At the r2SCAN meta-GGA level, Mg₃MnPd₄ [P4/mmm] shows a largest magnetic moment from the spin density integrated over an atomic sphere of 4.21 μB.
At the r2SCAN meta-GGA level, CrP4 [C2/m] shows a largest magnetic moment from the spin density integrated over an atomic sphere of 2.07 μB.
According to r²SCAN+U+rVV10, Cl₁₂MnV₅ [C2/m] has a largest magnetic moment from the spin density integrated over an atomic sphere of 4.47 μB.
At the r²SCAN+rVV10 level, NbSb₅U₃ [P6₃/mcm] shows a largest magnetic moment from the spin density integrated over an atomic sphere of 2.54 μB and an energy of the most stable non-altermagnetic spin configuration with respect to the most stable altermagnetic one of -22 meV per magnetic atom.
At the r²SCAN+U level, Cu₂MgO₈V₂ [P2₁/c] shows a largest magnetic moment from the spin density integrated over an atomic sphere of 0.71 μB, an avg. spin splitting (VBM − 1 eV to VBM) of 0.018 eV, an average spin splitting within 1 eV above the conduction band minimum of 0.007 eV and an energy of the most stable non-altermagnetic spin configuration with respect to the most stable altermagnetic one of -0.1 meV per magnetic atom.
At the r²SCAN+rVV10 level, Cm2(C2O4)3·6H2O [P-1] shows a largest magnetic moment from the spin density integrated over an atomic sphere of 6.52 μB.
At the r²SCAN+U level, Ca2LaMoO6 [P-1] shows a largest magnetic moment from the spin density integrated over an atomic sphere of 0.53 μB.
According to r²SCAN+U, MoO₆Sr₂Ta [I4/m] has a largest magnetic moment from the spin density integrated over an atomic sphere of 1.66 μB.
At the r2SCAN meta-GGA level, MnNiSi₂Zr [I4̄m2] shows a largest magnetic moment from the spin density integrated over an atomic sphere of 2.74 μB.
At the r²SCAN+U level, BaO₄PuRb [I4mm] shows a largest magnetic moment from the spin density integrated over an atomic sphere of 2.70 μB.
According to r2SCAN meta-GGA, MnPd₆Zr [P4/mmm] has a largest magnetic moment from the spin density integrated over an atomic sphere of 4.26 μB.
According to r²SCAN+U, CuF₆Se [P1̄] has a largest magnetic moment from the spin density integrated over an atomic sphere of 0.80 μB.
At the r2SCAN meta-GGA level, Cr₂S₆Tl₂U [C2/m] shows a largest magnetic moment from the spin density integrated over an atomic sphere of 2.83 μB.
According to r²SCAN+U, Mn₂NiO₁₂P₃ [C2] has a largest magnetic moment from the spin density integrated over an atomic sphere of 3.27 μB, an avg. spin splitting (VBM − 1 eV to VBM) of 0.008 eV, an average spin splitting within 1 eV above the conduction band minimum of 0.020 eV and an energy of the most stable non-altermagnetic spin configuration with respect to the most stable altermagnetic one of 1.3 meV per magnetic atom.
At the r2SCAN meta-GGA level, CoGeLa [P4/nmm] shows a largest magnetic moment from the spin density integrated over an atomic sphere of 1.48 μB.
At the r²SCAN+rVV10 level, BrI₇Nb₃ [Cm] shows a largest magnetic moment from the spin density integrated over an atomic sphere of 0.22 μB.
Experimentally, FeMoO7V (P-1) has an ordered moment of 4 μB (for Fe, at 4 K, by neutron diffraction). According to r²SCAN+U, FeMoO₇V [P1̄] has a largest magnetic moment from the spin density integrated over an atomic sphere of 4.01 μB.
At the r2SCAN meta-GGA level, CaFe₂Si₂ [I4/mmm] shows a largest magnetic moment from the spin density integrated over an atomic sphere of 2.35 μB.
According to r²SCAN+U, NiO₆SbSn [C2/c] has a largest magnetic moment from the spin density integrated over an atomic sphere of 1.75 μB.
According to r2SCAN meta-GGA, ordered TiMnIrGa₀.₅Al₀.₅ [C222] has a largest magnetic moment from the spin density integrated over an atomic sphere of 3.66 μB and an energy of the most stable non-altermagnetic spin configuration with respect to the most stable altermagnetic one of -18 meV per magnetic atom.
At the r2SCAN meta-GGA level, IrMgO₆Ta [P4₂nm] shows a largest magnetic moment from the spin density integrated over an atomic sphere of 0.76 μB and an energy of the most stable non-altermagnetic spin configuration with respect to the most stable altermagnetic one of -33 meV per magnetic atom.
At the r²SCAN+U level, Pb2PaMoO6 [C2/m] shows a largest magnetic moment from the spin density integrated over an atomic sphere of 1.75 μB.
At the r²SCAN+U level, Cu₂Mg₃O₁₂P₃ [C2/c] shows a largest magnetic moment from the spin density integrated over an atomic sphere of 0.70 μB.
At the r²SCAN+U level, Mn₃O₁₆Ti₅ [Cm] shows a largest magnetic moment from the spin density integrated over an atomic sphere of 2.63 μB.